Calculated properties

At the DFT (PBE) level, the strontium magnesium hydride SrMgH₄ in No. 123 shows a density of states within about 0.2 eV of the Fermi level of 0.052 states/eV per atom.
At the DFT (PBE) level, PbSi2 in C2/m shows a lattice constant a of 13.87 Å, a lattice constant b of 4.192 Å, a lattice constant c of 6.043 Å, a density of 5.497 g/cm³, a mean distance to the nearest neighbour of 2.468 Å and a β of the conventional cell of 115.1 °.
According to r2SCAN meta-GGA, h-yttrium orthoferrite in No. 194 (remark: not the ground state) has a volume of 12.6 Å³ per atom. As measured, YFeO3 (Pnma) has a volume of 11.19 Å³/atom (diffraction).
At the GW (G0W0@PBE) level, yttrium orthoaluminate (YAlO₃) in No. 167 (biaxially strained by +2.25% in the (0001) plane) shows a calculated smallest direct gap of 6.724 eV.
At the DFT-LDA level, NbSi₂C₃ in No. 156 (biaxially strained by -1.2% in the (112̄0) plane) shows a volume of 11.2 Å³ per atom.
At the r2SCAN meta-GGA level, indium antimonide (InSb) in No. 166 (under 2 GPa) shows a volume of 26.2 Å³ per atom. In the lab, InSb (F-43m) at ambient pressure shows a volume of 33.85 Å³/atom (diffraction).
At the PET-OMat-S (machine-learned potential) level, antiperovskite Cr3GaN in Pm-3m shows a volume of 11.2 Å³ per atom.
According to GFN1-xTB (tight binding), the tin silicide SnSi₁₁ in No. 146 (biaxially strained by +3% in the (0001) plane) has a calculated band gap of 0.39 eV.
At the PBE+D3(BJ) level, t-barium tetrafluorostannate (uniaxially strained by +2% along [110]) shows a lowest optical phonon at the zone centre (negative if imaginary) of 22.02 cm⁻¹, a mean electronic relative permittivity of 3.158 and a long-wavelength refractive index (mean over directions) of 1.777.
At the r2SCAN+D3(BJ) level, GaIn₃Te₂Se₂ in No. 156 (+2% strain along [11̄00], no Poisson relaxation) shows a mean electron effective mass of 0.10 electron masses.
According to DFT (PBE), La₂PN in No. 123 (in the Y₂PN lattice) has a mean distance to the nearest neighbour of 2.663 Å and a mean distance from the La site to its 6 nearest neighbours of 2.668 Å.
According to PBE+U, the zinc chromium nickel oxide Zn₂CrNi₃O₈ in No. 166 has a volume of 10.5 Å³ per atom.
At the DFT (PBEsol) level, the Mo-Ru compound MoRu₃ in No. 221 shows an elastic constant C44 of 241.1 GPa, a Poisson's ratio (Hill average) of 0.269, a longitudinal speed of sound in a polycrystal of 6.881 km/s, a transverse speed of sound in a polycrystal of 3.869 km/s and an elastic Debye temperature of 534.2 K.
According to r2SCAN meta-GGA, the Cu-Co compound CuCo₃ in No. 166 has a net magnetic moment of 1.36 μB per atom.
According to MACE-MPA-0 (machine-learned potential), manganese diselenide (MnSe₂) in No. 205 (biaxially strained by +3% in the (001) plane) (remark: not the ground state) has a volume of 19.9 Å³ per atom.
At the DFT (PBE) level, the calcium manganese arsenide CaMn₂As₂ in No. 164 (biaxially strained by +1% in the (0001) plane) shows a largest spin moment on one atom of 3.675 μB, an energy relative to the unstrained cell of 1.221 meV/atom and a mean in-plane stress, positive in tension of 1.101 GPa.
At the r2SCAN meta-GGA level, Ti2SiGe3 in C2 (+1% uniaxial strain along [001]) shows a density of states within about 0.2 eV of the Fermi level of 0.342 states/eV per atom, an energy relative to the unstrained cell of 1.190 meV/atom and a uniaxial stress, positive in tension of 2.615 GPa.
According to DFT (PBE), the zinc bismuth fluoride ZnBiF₆ in No. 148 (uniaxially strained by -2.4% along [0001]) has a density of states within about 0.2 eV of the Fermi level of 0.262 states/eV per atom, an energy relative to the unstrained cell of 0.964 meV/atom and a uniaxial stress, positive in tension of -0.766 GPa.
At the PET-OMat-S (machine-learned potential) level, the Fe-Ga compound Fe₂Ga in No. 65 shows a formation energy of -0.01 eV per atom.
According to revPBE, B2 nitinol in No. 221 (remark: doubtful) has a mean Fermi velocity of 3.300 10⁵ m/s.
At the r2SCAN meta-GGA level, B2 AuMg shows a density of 10.53 g/cm³, a mean distance to the nearest neighbour of 2.830 Å, a lattice constant a of 3.268 Å and a mean distance from the Au site to its 8 nearest neighbours of 2.830 Å. In the lab, it shows a = 3.266 Å (CsCl type (B2)).
According to SevenNet-l3i5 (machine-learned potential), the lead hafnium titanium oxide Pb₃HfTi₂O₉ in No. 99 has a volume of 14.2 Å³ per atom.
At the rVV10 level, ordered Si₀.₆Ge₀.₄ in No. 166 shows a density of 4.259 g/cm³, a mean distance to the nearest neighbour of 2.796 Å, a lattice constant a of 2.922 Å, a lattice constant c of 36.31 Å and a mean distance from the Si site to its 12 nearest neighbours of 2.909 Å.
According to DFT (PBE), chromium monosilicide (CrSi) in No. 194 (antiferromagnetic order between adjacent (0001) planes) has a largest spin moment on one atom of 1.730 μB and an energy relative to the ferromagnetic start of 5.58 meV per Cr atom.